Computed values

GaMnAg2Te4 (P2221, No. 17) / r²SCAN / volume 30.8 Å³/atom
Fe3LiO6 (P-31m, No. 162) / r2SCAN+U / volume 11.4 Å³/atom
Mn4BaGeSe3 (Amm2, No. 38) / r²SCAN / volume 26.3 Å³/atom
CoPbBa2O6 (Fm-3m, No. 225) / r2SCAN+U / volume 13.7 Å³/atom
Li2AgSb (F-43m) / r2SCAN+rVV10 / volume 17.8 Å³/atom; vs experiment: volume 17.83 Å³/atom (diffraction)
NiRuSbO6 (P-421m) / r2SCAN+U / volume 10.8 Å³/atom
MnPdO4 (P21/c) / r2SCAN+U+rVV10 / volume 9.8 Å³/atom
AlAu3Na2 (R-3m, No. 166) / r²SCAN / volume 19.4 Å³/atom
Rb3P7 (R3c, No. 161) / HSE / volume 32.8 Å³/atom
InTlRb2H4 (Amm2, No. 38) / HSE / volume 24.4 Å³/atom
Al4Re2Eu (I4/mmm, No. 139) / r²SCAN / volume 16.7 Å³/atom
HgLiCsS2 (I-4m2, No. 119) / r2SCAN+rVV10 / volume 25.3 Å³/atom
Pd3MnHf8 (P4/mmm, No. 123) / r²SCAN / volume 19.4 Å³/atom
BiAgK (P63/mmc, No. 194) / r²SCAN / volume 34.6 Å³/atom
NiYO3 (Pnma, No. 62) / r²SCAN / volume 10.5 Å³/atom
Be5Se4I2 (P-4m2, No. 115) / r2SCAN+rVV10 / volume 20.7 Å³/atom